Simulation summary

- aluminum orthoarsenate (AlAsO4) in I-4: HSE theoretical smallest valence-to-conduction band gap at the same k-point 6.510 eV
- LuGeNO2 in Imma, on the lattice of LaGeNO2: r²SCAN theoretical smallest valence-to-conduction band gap at the same k-point 1.142 eV
- MgIn2SnN4 in I-42m, keeping the MgGa2SnN4 lattice: evGW0@r2SCAN theoretical smallest valence-to-conduction band gap at the same k-point 1.892 eV
- Hg2Zn4S3Se3 in P3m1: PBEsol+D3 theoretical smallest valence-to-conduction band gap at the same k-point 0.405 eV
- RbCsSe in P4/nmm: SCAN theoretical smallest valence-to-conduction band gap at the same k-point 2.162 eV
- MoSnS4 in I-4: HSE theoretical smallest valence-to-conduction band gap at the same k-point 0.356 eV
- ordered Cs0.5RbK0.5S in P-4m2, under uniaxial strain of +1.2% in the [100] direction: HSE theoretical smallest valence-to-conduction band gap at the same k-point 2.914 eV
- TlAlPAs in P-4m2: HSE theoretical smallest valence-to-conduction band gap at the same k-point 0.892 eV
- ordered Ga0.75Al0.25N in I-42m, uniaxial [001] strain of -4.5%, laterally clamped: optB86b-vdW theoretical smallest valence-to-conduction band gap at the same k-point 2.590 eV; vs experiment: Ga0.75Al0.25N (alloy, P63mc): band gap 3.95 eV (film, 106 nm, 300 K, spectroscopic ellipsometry)
- β-barium fluorozirconate, biaxial ε_∥ = -1.5%, (001) plane: GW (G0W0@HSE06) theoretical smallest valence-to-conduction band gap at the same k-point 11.22 eV
- Ca2InSbO6 in C2/m, biaxial ε_∥ = +1.6%, (100) plane: HSE theoretical smallest valence-to-conduction band gap at the same k-point 3.831 eV; vs experiment: unstrained Ca2InSbO6 (P21/c): band gap 4.5 eV (powder, diffuse reflectance)
- TiGe2C3 in P63mc, keeping the TiSi2C3 lattice: GGA-PBEsol theoretical smallest valence-to-conduction band gap at the same k-point 1.669 eV